C5H10N2O (Cc): theory against experiment

### Volume
| source | value | notes |
|---|---|---|
| r²SCAN+rVV10 | 8.57 Å³/atom | calculated |
| lab | 9.34 Å³/atom | 200 K, diffraction |